When W3Au (Pm-3n) (+1.6% uniaxial strain along [111]) is calculated with r2SCAN meta-GGA, the energy relative to the unstrained structure is 1.181 meV/atom and the stress along the uniaxial loading direction (positive for tension) is 1.812 GPa.

When wurtzite InP (P63mc) is calculated with r2SCAN meta-GGA, the calculated Eg^dir is 1.107 eV. In the lab, InP (P63mc) shows a band gap of 1.42 eV (nanostructure, 300 K, photoluminescence).

We ran DFT (PBEsol) on trigonal CoNiIn₂ (P3m1) and found that its DOS near EF (about ±0.2 eV) is 1.141 states/eV per atom, its degree of spin polarisation around EF is -57.72 % and its largest local spin magnetic moment μ_spin is 1.556 μ_B.

We ran r2SCANh on tetragonal ordered Mg₀.₂Cd₀.₄Hg₀.₄Te (I4̄m2) ([001] axis strained uniaxially by +2%) and found that its calculated Eg^dir is 1.024 eV.

When tetragonal ScRuC₂ (P4/nmm) (at the lattice parameters of ScFeC₂) is calculated with r2SCAN meta-GGA, the elastic modulus C33 is 553.6 GPa, the elastic modulus C44 is 77.67 GPa, the polycrystalline Poisson's ratio ν (Hill average) is 0.352, the speed of sound (longitudinal, polycrystalline) is 8.425 km/s, the transverse acoustic velocity vT in polycrystalline form is 4.025 km/s and the Debye temperature ΘD from the average sound velocity is 618.8 K.

When InTlF6 (R-3) is calculated with HSE06 hybrid DFT, the calculated energy band gap is 4.7 eV.

When tetragonal Sc₄ZrLi₅ (P4/mmm) is calculated with PET-OMAD-S (machine-learned potential), the Hill-averaged shear modulus GH is 15.57 GPa, the Young's modulus E in the Hill approximation is 41.25 GPa, the elastic modulus C11 is 46.86 GPa, the elastic modulus C12 is 35.31 GPa, the elastic modulus C13 is 35.18 GPa and the elastic modulus C33 is 48.10 GPa.

We ran r2SCAN meta-GGA on monoclinic Pb₂Cd₂BeSe₅ (Cm) and found that its electron effective mass m* is 0.83 m_0.

We ran DFT (PBEsol) on orthorhombic Ag₂CaGeS₂Se₂ (Fmm2) and found that its formation energy from the elements is -0.6 eV per atom.

When trigonal Pb₅SnSe₆ (P3̄m1) (+3% biaxial (112̄0) strain at constant perpendicular cell length) is calculated with DFT (PBEsol) (remark: doubtful: two programs disagree under PBEsol), the energy relative to the unstrained structure is 18.03 meV/atom.

When IrAlF6 (R-3) is calculated with DFT (PBEsol), the calculated energy band gap is 2.1 eV.

When orthorhombic Rh₄AgCu (Amm2) (at the lattice parameters of Co₄AgCu) is calculated with r2SCAN meta-GGA, the calculated energy band gap is 0.0 eV.

When tetragonal BaCu₂SnGe (I4mm) is calculated with DFT (PBEsol), the DOS near EF (about ±0.2 eV) is 0.402 states/eV per atom.

When triclinic V₃Se₄ (P1̄) (ε = +2.25% along [100], all other strain components zero) is calculated with HSE06 hybrid DFT (remark: doubtful), the calculated energy band gap is 0.0 eV.

We ran r2SCAN meta-GGA on alpha-O (C2/m) (started as C2/m) and found that its calculated energy band gap is 2.4 eV.

We ran DFT (PBEsol) on Hf3SiO (Cmcm) and found that its average volume per atom is 15 Å^3/atom.